DFT results

| formula | space group | case | lab value | method | remark | result |
|---|---|---|---|---|---|---|
| orthorhombic ordered In0.8Ga0.2Sb | Imm2 | ε_biax = -2.4% in the (001) plane | unstrained In0.8Ga0.2Sb (alloy, F-43m): band gap 0.23 eV (polycrystal, 300 K, electrical and optical) | TPSSh | - | calculated smallest direct gap 0.201 eV |
| AlB4N5 | Imm2 | - | - | MN15 | - | calculated smallest direct gap 6.471 eV |
| monoclinic Ta2SrS5O | Cm | - | - | r2SCAN meta-GGA | - | calculated smallest direct gap 1.628 eV |
| NaLuTe2 | P-3m1 | - | - | r2SCAN+D3(BJ) | - | calculated smallest direct gap 2.471 eV |
| monoclinic CdSnS2 | C2 | at the lattice parameters of SnHgS2 | - | B1WC | - | calculated smallest direct gap 1.828 eV |
| tetragonal ZrCdK2O4 | I-4 | - | - | HSE06 hybrid DFT | doubtful: it relaxed to a cell whose proportions differ from the given one's by over 8% | calculated smallest direct gap 4.561 eV |
| rhombohedral GaYSc6O12 | R-3 | - | - | HSE06 hybrid DFT | - | calculated smallest direct gap 6.240 eV |
| tetragonal CdCaSe2 | P4/mmm | at the lattice parameters of CaMgSe2 | - | HSE06 hybrid DFT | doubtful | calculated smallest direct gap 1.061 eV |
| rhombohedral BaAs2O4 | R-3m | - | - | GW (G0W0 from r2SCAN) | doubtful: differences from other cells or methods may come from unequal k-meshes, smearings or other settings | calculated smallest direct gap 3.805 eV |
| monoclinic Au2ThRb2Se4 | C2/m | - | - | HSE06 hybrid DFT | - | calculated smallest direct gap 1.667 eV |
| tetragonal Al3NAs2 | I-4m2 | at a pressure of 8 GPa | - | DFT (PBEsol) | - | calculated smallest direct gap 0.568 eV |
| orthorhombic AuS2I | C2221 | - | - | DSH | - | calculated smallest direct gap 1.442 eV |
| tetragonal AgRbC2 | P4/mmm | - | - | DFT-LDA | - | calculated smallest direct gap 2.377 eV |
| rhombohedral YNa2AgCl6 | R3 | at the lattice parameters of KNa2YCl6 | - | SOGGA11-X | - | calculated smallest direct gap 7.105 eV |
| trigonal Cd5MgSe4Te2 | P31m | at the lattice parameters of MgZn5Se4Te2 | - | HSE06 hybrid DFT | - | calculated smallest direct gap 1.997 eV |
| triclinic PdSe6Br2 | P-1 | - | - | r2SCAN+rVV10 | - | calculated smallest direct gap 0.934 eV |
| rhombohedral Zn2HgCd2S5 | R3m | - | - | HISS | - | calculated smallest direct gap 2.168 eV; hole mass (harmonic mean over directions) 0.504 m_e |
| tetragonal GaAgMg2Se4 | I-42m | +2.25% shear deformation between [100] and [001] | - | mBJ | - | calculated smallest direct gap 2.588 eV |
| monoclinic PNO | Cc | ε_biax = +3% in the (001) plane | - | r2SCAN meta-GGA | - | calculated smallest direct gap 6.101 eV |
| trigonal Al3BN3P | P3m1 | at the lattice parameters of Ga3BN3P | - | TM | - | calculated smallest direct gap 1.185 eV |
| cubic AlIrTiMg | F-43m | +2.4% equibiaxial strain in (001), other strain components zero | - | r2SCAN0 | - | calculated smallest direct gap 2.557 eV |
| wurtzite InN | P63mc | - | band gap 0.7 eV (photoluminescence) | revM06 | - | calculated smallest direct gap 2.249 eV |
| monoclinic YBS3 | C2/m | - | - | HSE06 hybrid DFT | - | calculated smallest direct gap 2.687 eV |
| rhombohedral MgSe2 | R-3m | ε_biax = +1.2% in the (0001) plane | - | SCAN | - | calculated smallest direct gap 0.507 eV |
| monoclinic TlHSe | Pm | - | - | AK13 | - | calculated smallest direct gap 2.715 eV |
| orthorhombic Ga12Ru3Fe | Amm2 | - | - | GW (G0W0 from r2SCAN) | - | calculated smallest direct gap 0.796 eV |
| 2H-WTe2 | P63/mmc | +1.6% strain applied along the [0001] axis | - | LMBJ | - | calculated smallest direct gap 1.052 eV |
| monoclinic PdTeO4 | C2/c | - | - | HSE06 hybrid DFT | - | calculated smallest direct gap 2.182 eV |
| Ta3Mn3Ir3Al2Tl | Imm2 | -2.25% biaxial strain in the (001) plane, other dimensions held | - | HSE06 hybrid DFT | - | calculated smallest direct gap 1.451 eV; energy relative to the unstrained cell 27.54 meV/atom; mean in-plane stress, positive in tension -14.14 GPa |
| Sc3Ga2N5 | R-3m | - | - | WC | - | calculated smallest direct gap 1.529 eV |
| alpha-quartz SiO2 | P3221 | +2.25% shear strain between [1-100] and [0001] | unstrained SiO2 (P42/mnm): optical gap 8.75 eV (single crystal, 290 K, optical absorption threshold) | RS-DDH | - | calculated smallest direct gap 10.43 eV |
| rhombohedral Al2GaSc2N5 | R-3m | at the lattice parameters of Sc2InAl2N5 | - | r2SCAN0 | - | calculated smallest direct gap 3.717 eV |